[hybrid DFT (HSE06)] niobium dioxide fluoride [No. 19]: calculated smallest direct gap = 4.46 eV, calculated E_gap with SO coupling = 4.34 eV [experiment: NbO2F (alloy, Pm-3m): band gap 3.2 eV, band gap 3.1 eV (diffuse reflectance)]
[r2SCAN+rVV10] PaHICl [No. 160]: density of electronic states at εF = 0.054 per eV per atom
[DFT (r2SCAN)] Sr4InGe [No. 15]: logarithmic volume derivative of the magnetic moment = 2.12, K = 16.0 GPa
[DFT (r2SCAN)] Mn4Pd7Pt [No. 2]: Mn–Pd nearest-neighbor distance = 2.64 Å, Mn–Pt nearest-neighbor distance = 2.74 Å
[DFT (r2SCAN)] KEuP4O12 [P21]: saturation magnetization = 0.29 T
[DFT (r2SCAN)] K3HSe2O8 [C2/c]: single-crystal elastic constant C44 = 17.5 GPa, single-crystal elastic constant C55 = 14.5 GPa, single-crystal elastic constant C66 = 11.4 GPa, single-crystal elastic constant C15 = 1.5 GPa, single-crystal elastic constant C25 = 5.4 GPa, single-crystal elastic constant C35 = -1.3 GPa
[r2SCAN+U+rVV10] FeSCl7 [No. 14]: average Bader charge of Fe = 1.61 e, average Bader charge of S = 0.97 e, average Bader charge of Cl = -0.37 e
[DFT (r2SCAN)] Ti2Cr [No. 63]: Ti 3d contribution to N(EF) in states per eV per Ti atom = 0.70, Cr 3d contribution to N(EF) in states per eV per Cr atom = 0.41
[DFT (r2SCAN)] La3Y4Ag [No. 123]: net magnetic moment μ = 0.00 μB/atom
[DFT (r2SCAN)] Th4CmO10 [I4/mmm]: average Bader charge of Th = 2.77 e, ⟨q_Bader⟩(Cm) = 2.35 e, average Bader charge of O = -1.34 e
[DFT (r2SCAN)] Ir2CrGa [No. 139]: unsigned quadrupole coupling constant (QCC) of Ga = 3.08 MHz, frequency of the uppermost Ga NQR line = 1.54 MHz
[r2SCAN+U] Fr2NpF6 [No. 164]: atomic volume = 22.0 Å³ per atom
[DFT (r2SCAN)] Y2Nb4Zn3C3 [No. 15]: number of electrons in occupied 2p states per C atom = 3.2, occupied C 2p band centre relative to EF = -3.80 eV
[DFT (r2SCAN)] Mg4RhIrGe2 [No. 187]: ΔEf = -0.52 eV atom⁻¹
[r2SCAN+rVV10] ammonium azide [No. 53]: me* = 1.40 m_e
[DFT (r2SCAN)] YScHf2N4 [No. 74]: unscreened Drude ħω_p = 6.05 eV, lowest unscreened intraband plasma energy over electric-field directions = 5.90 eV, energy of the lowest-lying plasmon = 2.50 eV, width of the transparent region above the plasmon frequency = 0.52 eV, localized surface plasmon resonance quality factor −ε1/ε2 at 633 nm = 6.0, fraction of incident sunlight absorbed by an opaque specimen = 26 %
[DFT (r2SCAN)] Y3Co3Zn [Cmcm]: ⟨V_Bader⟩(Y) = 17.0 Å3, ⟨V_Bader⟩(Co) = 21.2 Å3, ⟨V_Bader⟩(Zn) = 19.4 Å3
[DFT (r2SCAN)] Sr5IrAu [No. 15]: atomic volume = 43.2 Å³ per atom
[DFT (r2SCAN)] ScTi3 [Pmmn]: paramagnetic Curie temperature θp = 59 K
[DFT (r2SCAN)] Y5MgZn6 [Immm]: density of electronic states at εF = 0.58 per eV per atom
[r2SCAN+U] AgVO(AsO4) [No. 15]: average Bader charge of Ag = 0.76 e, average Bader charge of V = 2.26 e, average Bader charge of As = 2.84 e, average Bader charge of O = -1.17 e
[DFT (r2SCAN)] In5Ga2Sn5 [No. 12], tin-119 Mössbauer spectra: average isomer shift relative to CaSnO3 or SnO2 = 2.77 mm/s
[DFT (r2SCAN)] ScIr3B [Pm-3m]: imaginary part of the interband dielectric function at 0.5 eV = 18, imaginary part of the interband dielectric function at 0.75 eV = 14, imaginary part of the interband dielectric function at 1 eV = 13, imaginary part of the interband dielectric function at 1.25 eV = 14, imaginary part of the interband dielectric function at 1.5 eV = 27, imaginary part of the interband dielectric function at 2 eV = 12
[DFT (r2SCAN)] YScGa [No. 189]: color coordinate L* = 76, CIE a* = 4, CIELAB b* (+ yellow, − blue) = 8, chroma in the CIE L*a*b* colour space = 9